Computed values

AgAsO3 [No. 160]; rSCAN; m_e*: 0.33 m_0
PbSbS2Br [No. 12]; DFT (PBEsol); lattice parameter a: 13.70 Å; lattice constant b: 3.979 Å; c: 10.12 Å; volumetric mass density: 5.696 g/cm^3; ⟨d_NN⟩: 2.717 Å; interaxial angle β in the conventional cell: 90.94 °
yttrium indium nitride YIn2N3 [No. 164]; DFT (PBE) (remark: doubtful); orientationally averaged effective hole mass (harmonic average): 0.644 m_0
β-silicon nitride, +2% (0001) biaxial strain, out-of-plane dimension fixed; HSE06@PBE; computed E_gap: 5.76 eV [observed: unstrained Si3N4 (amorphous): band gap 5.0 eV (298 K)]
ordered Sn1.5Si0.5C [No. 156]; DFT-LDA; average DOS within approximately ±0.2 eV of the Fermi level: 0.290 states/eV per atom
zinc telluride ZnTe5 [No. 53], with the lattice vectors of CdTe5; DFT (PBEsol) (remark: doubtful); average DOS within approximately ±0.4 eV of the Fermi level: 0.547 states/eV per atom
PdAu [R-3m], +3.6% biaxial strain in the (10-10) plane; PET-MAD-S 1.6 (machine-learned potential); volume per atom: 16.7 Å³ per atom
yttrium orthoaluminate [No. 148], (0001) biaxial strain, ε = +0.5%; PET-OMAD-S (machine-learned potential); volume per atom: 11.3 Å³ per atom [observed: unstrained YAlO3 (P63/mmc): volume 12.34 Å³/atom (diffraction)]
ordered Mg0.75Zn0.25O [No. 215], (001) biaxial strain, ε = -0.5%; DFT (PBE); strain energy E_s: 0.230 meV/atom; half-trace of the in-plane stress tensor (compression negative): -0.531 GPa
ZrCd3 [Pm-3m]; PET-OMat-S (machine-learned potential) (remark: without LO-TO splitting); ω_max(Γ): 157 cm-1
Lu2Bi2AsCl [No. 156], at a pressure of 4 GPa; LDA+SOC; average DOS within approximately ±0.4 eV of the Fermi level: 0.649 states/eV per atom
sphalerite-type cadmium selenide; PBEsol+D3(BJ); volume per atom: 27.0 Å³ per atom [observed: CdSe (P63mc): volume 28.05 Å³/atom (diffraction)]
CdZn5SeTe5 [No. 156]; DFT (PBEsol); volume per atom: 27.9 Å³ per atom
In4Ga2P3As3 [Cm], -2.25% uniaxial strain along [001]; DFT (PBEsol); volume per atom: 24.6 Å³ per atom
Pb5C3Ge2 [No. 156], at a pressure of 0.5 GPa; optB86b-vdW; average DOS within approximately ±0.2 eV of the Fermi level: 0.209 states/eV per atom
molybdenum rhenium sulfide Mo3ReS8 [No. 187], +2% [11-20] uniaxial strain, lateral dimensions fixed; PBE+D3(BJ); ⟨d_NN⟩: 2.395 Å; min. S–1NN distance: 2.387 Å; maximum first-shell bond length around sulfur: 2.412 Å
Ag5CuSn2 [Pmm2], -3% biaxial strain in the (100) plane, other dimensions held; DFT (PBE); computed E_gap: 0.00 eV
SnYSbTe4, atomically thin sheet, with the lattice vectors of SnBiSbTe4; revTPSS; m_e*: 0.24 m_0
barium strontium zirconium oxide BaSrZr2O6 [No. 225], with the lattice vectors of BaSrTi2O6; DFT (PBEsol); bulk modulus B_0: 319 GPa
lanthanum titanium scandium oxide LaTiSc2O6 [No. 121]; DFT (PBE); largest local magnetic moment (spin contribution): 0.819 Bohr magnetons
ordered Ge0.75Si0.25O2 [No. 10]; PET-OMat-S (machine-learned potential); volume per atom: 9.3 Å³ per atom
Ge2N2O [Cmc21]; DFT (PBEsol); lattice parameter a: 9.343 Å; lattice constant b: 5.782 Å; c: 5.127 Å; volumetric mass density: 4.539 g/cm^3; maximum first-shell bond length around germanium: 1.836 Å [observed: a = 9.312, b = 5.755, c = 5.105 Å (time-of-flight neutron diffraction, on the paper's own axes)]
strontium zirconium tin oxide Sr2ZrSnO6 [No. 87]; WC; computed E_gap: 4.09 eV
Ti3HfCP3 [No. 160], -1.5% [0001] uniaxial strain; PET-OMat-S (machine-learned potential); volume per atom: 14.6 Å³ per atom
barium magnesium cobalt fluoride Ba4Mg3CoF16 [No. 8]; PBE+U; volume per atom: 15.2 Å³ per atom
tantalum niobium oxide TaNbO5 [No. 25], +3.38% shear deformation between [100] and [001]; HSE06@PBE; computed lowest direct bandgap: 4.584 eV
lead mercury tin sulfide Pb3HgSnS5 [No. 107], at a pressure of 1 GPa; PET-OMat-S (machine-learned potential); volume per atom: 25.4 Å³ per atom
FeLi3 intermetallic [No. 221]; r2SCAN meta-GGA; net magnetic moment μ: 0.77 μB per atom
marcasite-type ruthenium diphosphide [No. 58], at a pressure of 12 GPa; DFT (PBEsol); maximum first-shell bond length around ruthenium: 2.332 Å; dilatation ΔV/V: -5.103 %
BiSbTe3 [No. 160]; PBE+D3(BJ); formation energy per atom: -0.18 eV/atom
LaBaPI2 [No. 187], at a pressure of 6 GPa; r2SCAN meta-GGA (remark: doubtful: the gap is so narrow that the bands may be inverted); orientationally averaged effective hole mass (harmonic average): 0.238 m_0
Ba3BPO3 [No. 194], (0001) biaxial strain, ε = -1%; DFT (PBEsol); lowest zone-center optical phonon frequency (negative if imaginary): 49.95 cm-1; direction-averaged optical dielectric constant: 5.271; long-wavelength refractive index n_∞ averaged over polarisation directions: 2.296